DFT results

Crystal & Symmetry & System & observed & Theory & Remark & Result \\
\hline
YBiSe2 & No. 123 & - & - & PBEsol & - & cell volume per atom 26 Å^3/atom \\
MoSiC2 & P63mc & neutral C vacancy (next to 3 Mo and 1 Si), 32-atom cell & - & LDA & - & electronic DOS in a window of about ±0.4 eV centered on the Fermi energy 0.469 states/eV per atom \\
LuIn3 & No. 221 & - & volume = 23.59 Å³/atom (diffraction) & PET-MAD-S 1.6 (machine-learned potential) & - & cell volume per atom 23 Å^3/atom \\
In5GaAl2P8 & No. 38 & - & - & PET-OMat-S (machine-learned potential) & - & cell volume per atom 24 Å^3/atom \\
Si2CGe(10-10) slab & No. 186 & thickness t = 8.8 Å & - & SevenNet-0 (machine-learned potential) & - & E_surf 0.5 J/m2 \\
W3Ni(111) slab & No. 221 & thickness t = 8.9 Å & - & PBE & - & electronic DOS in a window of about ±0.2 eV centered on the Fermi energy 1.106 states/eV per atom \\
Mg4Zn3O7 & No. 12 & - & - & MACE-MPA-0 (machine-learned potential) & - & cell volume per atom 10 Å^3/atom \\
SrGa2H2 & No. 164 & neutral gallium monovacancy, cell size N_atoms = 40 & - & LDA & - & electronic DOS in a window of about ±0.4 eV centered on the Fermi energy 0.101 states/eV per atom \\
ε-FeSi & P213 & P substituting for Si, 25% P & - & PBEsol & - & cell spin magnetic moment 1 μB; largest atomic spin magnetic moment 0.291 μB \\
YNbO4(001) slab & No. 13 & thickness t = 10.5 Å & - & SevenNet-l3i5 (machine-learned potential) & - & E_surf 0.8 J/m2 \\
defect chalcopyrite ZnIn2Se4 & - & neutral indium on the zinc site, 35-site supercell, all Δμ = 0 relative to the elemental phases & - & LDA & doubtful: it includes the strain energy of another functional's geometry & defect formation energy 0.8 eV \\
Be3ZnS2Te2(11-20) slab & No. 160 & thickness t = 7.7 Å & - & HSE06 & - & ionisation energy 6.0 eV \\